Simulation summary

In the lab, AuBr3 (P21/c) at ambient pressure shows a volume of 30.66 Å³/atom (diffraction). At the HSE06+D3 level, AuBr3 (P-1) (at 3 GPa) shows a volume of 27.2 Å³ per atom.